hybrid DFT (HSE06) gives cubic rubidium selenide (under 1 GPa) a theoretical electronic band gap of 2.89 eV.

In the lab, HfNiSn (F-43m) shows a band gap of 0.22 eV (half-Heusler, approximate, undoped). PBE0 gives half-Heusler hafnium nickel tin a theoretical electronic band gap of 1.20 eV.

When unstrained BN (P-6m2) is measured, the optical gap is 6.04 eV (deep-UV cryogenic micro-photoluminescence of the exciton). HSE06@PBE predicts that BN (P-6m2) (-3% biaxial strain in the (0001) plane) has a theoretical electronic band gap of 5.84 eV.

In experiments on unstrained NaBr (NaCl structure, Fm-3m), the band gap is 7.5 eV. GW (G0W0@LDA) predicts that rock-salt NaBr (Fm-3m) (-1% uniaxial strain along [001]) has a theoretical electronic band gap of 6.56 eV.

DFT (r2SCAN) gives ScAl3 (Pm-3m) (on the lattice of RhAl3) a theoretical electronic band gap of 0.00 eV.

PBE0@PBE predicts that AlB2N3 (I-4m2) (-1.6% biaxial strain in the (001) plane) has a theoretical electronic band gap of 5.06 eV.

In experiments on unstrained ZnS (β, zincblende, F-43m), the band gap is 3.84 eV. DFT (LDA) predicts that zinc-blende ZnS (No. 216) (+2.4% (001) biaxial strain) has a theoretical electronic band gap of 1.86 eV.

DFT (PBEsol) gives CdInGaTe4 (cadmium indium gallium telluride) (No. 82) a theoretical electronic band gap of 0.91 eV.

Experimentally, unstrained Li2O (Fm-3m) has a band gap of 8.0 eV (single crystal). HSE06@PBE gives Li2O (Fm-3m) (-1% biaxial strain in the (001) plane) a theoretical electronic band gap of 6.69 eV.

Experimentally, unstrained BP (F-43m) has a band gap of 2.0 eV (298 K). hybrid DFT (HSE06) predicts that zinc-blende BP (F-43m) (-3% uniaxial strain along [111], other dimensions held) has a theoretical electronic band gap of 1.81 eV.

In the lab, CeO2 (Fm-3m) shows a band gap of 3.19 eV. hybrid DFT (HSE06) predicts that ceria (CeO2) has a theoretical electronic band gap of 3.60 eV.

As measured, InGaP2 (R3m) has a band gap of 1.8 eV (spontaneously ordered sample, approximate value). hybrid DFT (HSE06) gives CuPt-type InGaP2 a theoretical electronic band gap of 1.57 eV.

DFT (LDA) predicts that ScGaAlN3 (scandium gallium aluminum nitride) (No. 107) (strained +1.5% in shear between [110] and [001]) has a theoretical electronic band gap of 0.68 eV.

DFT (PBEsol) predicts that LiRhAl2 intermetallic (No. 225) (constrained to the LiRhGa2 lattice) has a theoretical electronic band gap of 0.00 eV.

LDA+SOC gives cubic perovskite CsHgF3 (Pm-3m) a theoretical electronic band gap of 0.33 eV.

As measured, LiI (Fm-3m) has a band gap of 6.1 eV (rock salt, mostly low-temperature values). PBE+SOC gives NaCl-type lithium iodide a theoretical electronic band gap of 3.89 eV.

When Pb (Fm-3m) is measured, the band gap is 0 eV (a metal, no gap). PBEsol+SOC gives face-centered cubic lead a theoretical electronic band gap of 0.00 eV.

When unstrained InP (F-43m) is measured, the band gap is 1.35 eV (300 K). LDA (VWN) gives zinc-blende InP (F-43m) (+2% biaxial strain in the (110) plane) (remark: doubtful: the gap is so narrow that the bands may be crossed or inverted) a theoretical electronic band gap of 0.13 eV.

DFT (PBEsol) predicts that TiAgAl2 intermetallic (No. 156) has a theoretical electronic band gap of 0.00 eV.

DFT (PBE) gives RhPt intermetallic (No. 123) a theoretical electronic band gap of 0.00 eV.

Experiment gives In0.5Al0.5P (zincblende random alloy, F-43m) a smallest direct gap of 2.6 eV (film, low-temperature optical absorption). PBE0@PBE predicts that InAlP2 (indium aluminum phosphide) (No. 156) has a theoretical electronic band gap of 2.81 eV.

Measurements on MgB2 (P6/mmm) find a band gap of 0 eV (a metal, no gap). DFT (r2SCAN) predicts that AlB2-type magnesium diboride has a theoretical electronic band gap of 0.00 eV.

HSE06@PBE predicts that BAlP2 (No. 115) has a theoretical electronic band gap of 1.30 eV.

DFT (r2SCAN) gives WMo2 intermetallic (No. 139) (constrained to the TiMo2 lattice) a theoretical electronic band gap of 0.00 eV.

In the lab, unstrained ZnS0.5Te0.5 (alloy) shows a band gap of 2.36 eV. HSE06@PBE gives Zn2STe (P3m1) (-3% biaxial strain in the (0001) plane, other dimensions held) a theoretical electronic band gap of 1.08 eV.

DFT (PBEsol) predicts that B2PSb (No. 160) (uniaxial [0001] strain of +3%, laterally clamped) has a theoretical electronic band gap of 0.16 eV.

In experiments on AlAs (F-43m), the band gap is 2.15 eV (zinc blende, 300 K, indirect). GW (G0W0@PBE) gives AlAs (aluminum arsenide) a theoretical electronic band gap of 2.07 eV.

GW (G0W0@PBE) gives antifluorite rubidium sulfide (No. 225) (under 2 GPa) a theoretical electronic band gap of 3.79 eV.

HSE06@PBE predicts that GeSi3 (P-4m2) has a theoretical electronic band gap of 0.89 eV.

DFT (PBE) predicts that NiIr3 intermetallic (No. 123) has a theoretical electronic band gap of 0.00 eV.

GW (G0W0@PBE) gives CaMg2As2 (calcium magnesium arsenide) (No. 164) (constrained to the CaMg2Sb2 lattice) a theoretical electronic band gap of 1.28 eV.

When Bi (phase not stated) is measured, the band gap is 0.8 eV (monolayer, planar honeycomb bonded to SiC(0001), topologically nontrivial gap). DFT (PBE) gives Bi (Im-3m) a theoretical electronic band gap of 0.00 eV.